DFT results

SnO (space group Pmn2<sub>1</sub>, no. 31) by rev-vdW-DF2 => heat of formation -1.37 eV/atom; vs experiment: SnO (P4/nmm): formation enthalpy -68.4 kcal/mol (single crystal, 298 K)
InGaO<sub>3</sub> (space group R-3, no. 148), +0.5% axial strain in the [1-100] direction by DFT-PBEsol => unit-cell parameter a 5.259 angstrom, unit-cell parameter c 14.10 angstrom, volumetric mass density 6.888 g/cm3, ⟨d<sub>NN</sub>⟩ 1.988 angstrom, shortest bond length from In to its first coordination sphere 2.109 angstrom, largest In–ligand distance in the first coordination shell 2.283 angstrom
Ni<sub>2</sub>InSb (space group Pmma, no. 51), +2% axial strain in the [001] direction by DFT-PBE => cell volume per atom 17.7 Å³ per atom
half-Heusler TaFeSb (space group F-43m, no. 216) by hybrid DFT (HSE06) (remark: doubtful: the differences between the cells may be largely numerical noise or rounding) => theoretical bandgap energy 1.60 eV; vs experiment: band gap 0.53 eV (room-temperature FTIR reflectance)
TaW<sub>2</sub>N<sub>3</sub> (space group P-6m2, no. 187), -1% axial strain in the [0001] direction by DFT-PBEsol => theoretical bandgap energy 0.00 eV
orthorhombic ZnGeN2 (space group Pna21), +4.5% shear strain between [001] and [010] by PBE+D3(BJ) => reciprocal of the direction-averaged inverse hole effective mass 0.442 m_e, energy relative to the unstrained structure 6.046 meV per atom, shearing stress 3.685 GPa
HfTaN (space group Pmn2<sub>1</sub>, no. 31), Pmn21 site ordering, fraction of unlike pairs = 42% by DFT (r2SCAN) => cell volume per atom 14.1 Å³ per atom
RhCu<sub>2</sub>Al<sub>6</sub> (space group I4/mmm, no. 139), at 3 GPa by PET-MAD-S 1.6 (machine-learned potential) => cell volume per atom 15.8 Å³ per atom
TaVC (space group P3m1, no. 156) by DFT (r2SCAN) => cell volume per atom 12.4 Å³ per atom
ZrW<sub>2</sub>MoN<sub>4</sub> (space group P2/m, no. 10), +1.6% axial strain in the [100] direction by DFT-PBEsol => unit-cell parameter a 5.067 angstrom, lattice constant b 2.867 angstrom, unit-cell parameter c 5.751 angstrom, volumetric mass density 12.14 g/cm3, ⟨d<sub>NN</sub>⟩ 2.175 angstrom, shortest bond length from Zr to its first coordination sphere 2.260 angstrom
h-BN (space group P6<sub>3</sub>/mmc, no. 194), -1.5% isotropic strain within the (0001) plane by HSE06@PBE => theoretical E<sub>g</sub>^dir 4.978 eV; vs experiment: BN (hexagonal (layered), P63/mmc): smallest direct gap 6.42 eV (film, 300 K, photocurrent excitation spectroscopy)
Y<sub>3</sub>InN<sub>4</sub> (space group R-3m, no. 166), -1.2% isotropic strain within the (0001) plane by PET-OMat-S+D3(BJ) (machine-learned potential) => energy relative to the unstrained structure 4.613 meV per atom, ⟨σ<sub>∥</sub>⟩ (tension positive) -4.493 GPa
Co<sub>4</sub>HfZrSi<sub>4</sub> (space group P4/mmm, no. 123), +3.6% axial strain along [110] at fixed cross-section by DFT-PBEsol => average DOS within approximately ±0.2 eV of the Fermi level 0.625 states/eV per atom, energy relative to the unstrained structure 17.59 meV per atom, σ<sub>uniaxial</sub> (tensile > 0) 11.24 GPa
cubic NbN by rSCAN => average DOS within approximately ±0.2 eV of the Fermi level 0.470 states/eV per atom
ZrPCl (space group P3m1, no. 156), +1.2% isotropic strain within the (0001) plane by PET-OMAD-S+D3(BJ) (machine-learned potential) => lowest zone-center optical phonon frequency (negative if imaginary) 140.8 cm⁻¹
CaTiO<sub>3</sub> (space group Amm2, no. 38) by SevenNet-0 (machine-learned potential) => cell volume per atom 12.0 Å³ per atom; vs experiment: CaTiO3 (Pnma): volume 11.17 Å³/atom (diffraction)
PdNiAuZn (space group F-43m) by SCAN => average DOS within approximately ±0.4 eV of the Fermi level 0.607 states/eV per atom
Hf2GeSiO8 (space group I-4m2) by MACE-MPA-0+D3(BJ) (machine-learned potential) => heat of formation -3.13 eV/atom
FeTe (space group Cmme, no. 67) by rev-vdW-DF2 => unit-cell parameter a 5.185 angstrom, lattice constant b 5.364 angstrom, unit-cell parameter c 6.278 angstrom, volumetric mass density 6.978 g/cm3, ⟨d<sub>NN</sub>⟩ 2.532 angstrom, shortest bond length from Te to its first coordination sphere 2.532 angstrom; vs experiment: FeTe (P4/nmm): density 6.8 g/cm³
PbSiH8 (space group Amm2) by DFT-PBE (remark: doubtful: it relaxed to a cell whose proportions differ from the given one's by over 8%) => average DOS within approximately ±0.2 eV of the Fermi level 0.175 states/eV per atom
Y2O3 (space group C2/m), at 2 GPa by DFT-PBEsol => cell volume per atom 13.1 Å³ per atom; vs experiment: Y2O3 (Ia-3) at ambient pressure: volume 14.91 Å³/atom (diffraction)
CuO (space group P4<sub>2</sub>/mmc, no. 131), +0.5% isotropic strain within the (001) plane by DFT (LDA) => unit-cell parameter a 2.874 angstrom, unit-cell parameter c 5.037 angstrom, volumetric mass density 6.349 g/cm3, ⟨d<sub>NN</sub>⟩ 1.911 angstrom, shortest bond length from Cu to its first coordination sphere 1.911 angstrom, largest Cu–ligand distance in the first coordination shell 1.911 angstrom; vs experiment: unstrained CuO (C2/c): density 6.45 g/cm³ (298 K)
Si<sub>3</sub>Ge<sub>5</sub> (space group Pmm2, no. 25), +1.5% isotropic strain within the (100) plane by DFT (r2SCAN) => theoretical bandgap energy 0.30 eV
SnSi<sub>2</sub>O<sub>6</sub> (space group C222, no. 21), in the GeSi<sub>2</sub>O<sub>6</sub> lattice by DFT-PBE (remark: doubtful) => reciprocal of the direction-averaged inverse hole effective mass 2.066 m_e
PdNiGe<sub>2</sub> (space group P2<sub>1</sub>/c, no. 14) by SevenNet-0 (machine-learned potential) => lowest zone-center optical phonon frequency (negative if imaginary) 31.37 cm⁻¹
Ta2NbBiO10 (space group Pm) by DFT (r2SCAN) => heat of formation -2.40 eV/atom
Co3Fe (space group C2/m), -2.4% biaxial strain in the (001) plane by DFT-PBEsol => cell volume per atom 10.3 Å³ per atom
Zr<sub>4</sub>S<sub>2</sub>Se<sub>3</sub>Te<sub>3</sub> (space group P3m1, no. 156) by rVV10 => heat of formation -1.07 eV/atom
Sb<sub>2</sub>Se<sub>2</sub>Te (space group R-3m, no. 166), +3% isotropic strain within the (0001) plane by PET-OMAD-S+D3(BJ) (machine-learned potential) => energy relative to the unstrained structure 8.015 meV per atom, ⟨σ<sub>∥</sub>⟩ (tension positive) 1.463 GPa
SnGeSeTe, sheet, -0.8% uniaxial strain in its plane, at right angles to a shortest lattice vector by HSE06@PBE (remark: doubtful: the step to a band edge, which was taken from another method's bands, may not hold here) => ionization potential 3.92 eV
RbAlO<sub>2</sub> (space group Fd-3m, no. 227), +1.5% isotropic strain within the (110) plane by DFT (LDA) (remark: doubtful) => reciprocal of the direction-averaged inverse hole effective mass 1.438 m_e
Ge4S2SeTe (space group Cm), +3% uniaxial strain along [001], other dimensions held by RPBE (remark: doubtful: it relaxed to a cell whose proportions differ from the given one's by over 8%) => theoretical bandgap energy 0.55 eV